Simulation summary

Task: estimate the PBE0@PBE result for a 4H-silicon carbide(10-10) slab (8.0 Å film, hydrogen-capped).
Answer: computed direct band gap 4.432 eV
Measurements on bulk SiC (3C, F-43m) find a smallest direct gap of 6.0 eV (298 K).

Task: estimate the r²SCAN result for half-Heusler yttrium platinum antimonide.
Answer: computed direct band gap 0.457 eV
Experiment gives it a band gap of 0.16 eV (high-temperature resistivity).

Q: What does HSE06@PBE give for the (010) surface of AgAlO2 in Pna21 (6.9 Å film)?
A: The computed direct band gap is 2.585 eV.

Task: estimate the HSE result for a 2D sheet of monoclinic ordered Zr0.5Ti0.5PCl in Pm (1 layer).
Answer: computed direct band gap 2.492 eV

Task: estimate the LDA+SOC result for a sheet of orthorhombic GeS in Pnma (1 layer).
Answer: computed direct band gap 1.635 eV
As measured, bulk GeS (Pnma) has a smallest direct gap of 1.6 eV (single crystal, room-temperature absorption).

Q: What does r2SCAN+rVV10 give for a NaMoSO(11-20) slab in R3m (6.1 Å film)?
A: The computed direct band gap is 0.479 eV.

Task: estimate the RPBE result for a zinc-blende SiGe(110) slab (7.9 Å film, hydrogen-capped).
Answer: computed direct band gap 1.359 eV

Q: What does HSE06@PBE give for a hexagonal germanium dioxide(0001) slab (5.8 Å film)?
A: The computed direct band gap is 3.781 eV.
Experiment gives bulk GeO2 (hexagonal, quartz type, P3121) a band gap of 6.6 eV.